First-principles data

AM05 run on AuPd2NiSn2 [P3m1] finished: volume = 16 Å³ per atom
DFT (r2SCAN) run on ZnCdH4F8 [No. 22] finished: volume = 9 Å³ per atom
SevenNet-l3i5 (machine-learned potential) run on Sr2NaAuO4 [No. 123] finished: volume = 15 Å³ per atom
PET-OMat-S (machine-learned potential) run on Mo2Ag2NiAl3 [No. 99] finished: volume = 15 Å³ per atom
DFT (PBEsol) run on GaScAl2N4 [No. 119] finished: volume = 9 Å³ per atom
PET-OMat-S (machine-learned potential) run on GePb4C4Sn [No. 82] finished: volume = 21 Å³ per atom
DFT (PBEsol) run on YScTi2V2Ir4 [No. 21], -4.5% biaxial strain in the (001) plane finished: volume = 17 Å³ per atom
DFT (r2SCAN) run on scheelite lutetium orthovanadate, +0.8% uniaxial strain along [100] finished: volume = 11 Å³ per atom [measured: unstrained LuVO4 (I41/amd): volume = 12.80 Å³/atom (298 K, diffraction)]
N12 run on CoPt6Sn [P4/mmm], +1% biaxial strain in the (001) plane finished: volume = 15 Å³ per atom
PET-OMat-S (machine-learned potential) run on Ta2IrNi8 [No. 12], -0.75% biaxial strain in the (001) plane finished: volume = 12 Å³ per atom
PET-OMAD-S (machine-learned potential) run on BaNbP2 [R-3m] finished: volume = 22 Å³ per atom
DFT (r2SCAN) run on Ba6W3O14 [No. 143] finished: volume = 18 Å³ per atom